First-principles data

* tetragonal MnGaSi (space group #129): r2SCAN shear modulus 81 GPa, Young's modulus 198 GPa
* Ti2NbB4 (space group Imm2): r2SCAN shear modulus 224 GPa, Young's modulus 518 GPa
* EuGe2-type calcium disilicide: r2SCAN shear modulus 39 GPa, Young's modulus 98 GPa
* orthorhombic PdSn₄ (space group #68): r2SCAN shear modulus 26 GPa, Young's modulus 68 GPa
* Ni6O7 (space group P-1): r2SCAN shear modulus 89 GPa, Young's modulus 229 GPa
* tetragonal niobium arsenide (space group #109): r2SCAN shear modulus 97 GPa, Young's modulus 245 GPa
* monoclinic SiTeS (space group #14): r²SCAN+rVV10 shear modulus 7 GPa, Young's modulus 18 GPa
* RhSbS (space group P213): r²SCAN+rVV10 shear modulus 83 GPa, Young's modulus 207 GPa
* Ag2Al2SeS3 (space group C2): r²SCAN+rVV10 shear modulus 17 GPa, Young's modulus 48 GPa
* AgRh2S4 (space group Fd-3m): r2SCAN shear modulus 17 GPa, Young's modulus 49 GPa
* orthorhombic KWSbO₆ (space group #46): r2SCAN shear modulus 66 GPa, Young's modulus 162 GPa
* monoclinic Y₂GaSn (space group #11): r2SCAN shear modulus 49 GPa, Young's modulus 120 GPa
* tetragonal Rh₂MnSb: r2SCAN shear modulus 75 GPa, Young's modulus 198 GPa
* orthorhombic copper(II) chromate (space group #63): r²SCAN+U+rVV10 shear modulus 42 GPa, Young's modulus 108 GPa
* rhombohedral barium arsenate (space group #166): r²SCAN+rVV10 shear modulus 40 GPa, Young's modulus 103 GPa
* SnSbSe (space group C2/m): r²SCAN+rVV10 shear modulus 12 GPa, Young's modulus 32 GPa
* BiGeSe (space group C2/m): r²SCAN+rVV10 shear modulus 12 GPa, Young's modulus 32 GPa
* triclinic Ba₃P₂O₆ (space group #2): r2SCAN shear modulus 22 GPa, Young's modulus 58 GPa
* orthorhombic Ca₃AlSb₃ (space group #62): r2SCAN shear modulus 27 GPa, Young's modulus 65 GPa [experiment: shear modulus = 24.6 GPa (polycrystal, 300 K, ultrasonic sound velocities)]
* RbKSiO3 (space group Ama2): r2SCAN shear modulus 21 GPa, Young's modulus 56 GPa
* Fe2Ni3 (space group C2/m): r2SCAN shear modulus 74 GPa, Young's modulus 197 GPa
* monoclinic Ba₂Ti₆O₁₃ (space group #12): r2SCAN shear modulus 71 GPa, Young's modulus 182 GPa
* tetragonal FeCrTeO₆ (space group #102): r²SCAN+U shear modulus 108 GPa, Young's modulus 277 GPa
* cubic YCu (space group #221): r2SCAN shear modulus 37.3 GPa, Young's modulus 95.9 GPa
* tetragonal TiTa₂B₂ (space group #127): r2SCAN shear modulus 178 GPa, Young's modulus 431 GPa
* rhombohedral FeAlO₃ (space group #148): r²SCAN+U shear modulus 118 GPa, Young's modulus 303 GPa
* tetragonal Sr₄Nb₃O₁₀ (space group #139): r2SCAN shear modulus 78 GPa, Young's modulus 202 GPa
* Rb2Ba(CO3)2 (space group R-3m): r2SCAN shear modulus 15 GPa, Young's modulus 41 GPa
* monoclinic Al₂VO₅ (space group #15): r²SCAN+U shear modulus 136 GPa, Young's modulus 341 GPa
* tetragonal CsBa₂Cr₂F₁₁ (space group #139): r²SCAN+U shear modulus 17 GPa, Young's modulus 45 GPa
* NbP (space group P-6m2): r2SCAN shear modulus 119 GPa, Young's modulus 296 GPa
* monoclinic Ba₁₀Gd₂Y₃Cu₁₅O₃₅ (space group #10): r2SCAN shear modulus 66 GPa, Young's modulus 168 GPa